Experiment gives MgTa2O6 (P42/mnm) a bulk modulus of 205.8 GPa (powder, high-pressure synchrotron X-ray diffraction). With r2SCAN meta-GGA, we obtain for MgTa2O6 (space group Pbcn) a dω/dP of the highest-frequency phonon of 3.9 cm-1/GPa, a mode Grüneisen parameter γ(ω_max) of 0.67, a γ_min for phonon modes with ω ≥ 50 cm-1 of -0.9 and a bulk modulus B of 155 GPa.

With r2SCAN meta-GGA, we obtain for monoclinic ordered Hf0.5Zr0.5O2 (space group P21, #4) a dω/dP of the highest-frequency phonon of 3.2 cm-1/GPa, a mode Grüneisen parameter γ(ω_max) of 0.93, a γ_min for phonon modes with ω ≥ 50 cm-1 of 0.29 and a bulk modulus B of 213 GPa.

With r2SCAN meta-GGA, we obtain for orthorhombic Ca2Pd2Ag (space group Immm, #71) a dω/dP of the highest-frequency phonon of 6.5 cm-1/GPa, a mode Grüneisen parameter γ(ω_max) of 2.04, a γ_min for phonon modes with ω ≥ 50 cm-1 of 0.5 and a bulk modulus B of 68 GPa.

Calculations on InGa3N4 (space group P-43m) with r2SCAN meta-GGA yield a dω/dP of the highest-frequency phonon of 4.4 cm-1/GPa, a mode Grüneisen parameter γ(ω_max) of 1.17, a γ_min for phonon modes with ω ≥ 50 cm-1 of 0.0 and a bulk modulus B of 179 GPa.

With r2SCAN meta-GGA, we obtain for orthorhombic LaNiSn2 (space group Cmcm, #63) a dω/dP of the highest-frequency phonon of 5.5 cm-1/GPa, a mode Grüneisen parameter γ(ω_max) of 1.91, a γ_min for phonon modes with ω ≥ 50 cm-1 of 1.1 and a bulk modulus B of 82 GPa.

Calculations on cubic Y3SnC (space group Pm-3m, #221) with r2SCAN meta-GGA yield a dω/dP of the highest-frequency phonon of 7.8 cm-1/GPa, a mode Grüneisen parameter γ(ω_max) of 1.63, a γ_min for phonon modes with ω ≥ 50 cm-1 of 0.9 and a bulk modulus B of 87 GPa.

Calculations on trigonal ordered W0.5Mo0.5Se2 (space group P-3m1, #164) with r2SCAN+rVV10 yield a dω/dP of the highest-frequency phonon of 2.1 cm-1/GPa, a mode Grüneisen parameter γ(ω_max) of 0.23, a γ_min for phonon modes with ω ≥ 50 cm-1 of 0.2 and a bulk modulus B of 39 GPa.

Calculations on tetragonal Zr5Te4 (space group I4/m, #87) with r2SCAN meta-GGA yield a dω/dP of the highest-frequency phonon of 2.7 cm-1/GPa, a mode Grüneisen parameter γ(ω_max) of 0.95, a γ_min for phonon modes with ω ≥ 50 cm-1 of 0.5 and a bulk modulus B of 72 GPa.

With r2SCAN meta-GGA, we obtain for cubic LaIn3 (space group Pm-3m, #221) a dω/dP of the highest-frequency phonon of 4.8 cm-1/GPa, a mode Grüneisen parameter γ(ω_max) of 1.80, a γ_min for phonon modes with ω ≥ 50 cm-1 of 1.8 and a bulk modulus B of 54 GPa.

Calculations on tetragonal Ti8ON4 (space group P-4m2, #115) with r2SCAN meta-GGA yield a dω/dP of the highest-frequency phonon of 3.2 cm-1/GPa, a mode Grüneisen parameter γ(ω_max) of 1.04, a γ_min for phonon modes with ω ≥ 50 cm-1 of 0.68 and a bulk modulus B of 211 GPa.

Calculations on cubic La6Mg23P (space group Fm-3m, #225) with r2SCAN meta-GGA yield a dω/dP of the highest-frequency phonon of 9.9 cm-1/GPa, a mode Grüneisen parameter γ(ω_max) of 1.36, a γ_min for phonon modes with ω ≥ 50 cm-1 of 0.6 and a bulk modulus B of 41 GPa.

Calculations on Mn3Pd5 (space group Cmmm) with r2SCAN meta-GGA yield a dω/dP of the highest-frequency phonon of 3.1 cm-1/GPa, a mode Grüneisen parameter γ(ω_max) of 2.08, a γ_min for phonon modes with ω ≥ 50 cm-1 of 1.6 and a bulk modulus B of 149 GPa.